Calculated properties

When ferroelectric LiTaO3 (space group R3c) is calculated with PET-OMat-S (machine-learned potential), the volume is 11 Å³ per atom. In experiments on it, the volume is 10.56 Å³/atom (diffraction). When AlAs2In2P (space group Cm, #8) (1.5 GPa) is calculated with HSE06@PBE, the calculated smallest direct gap is 1.705 eV.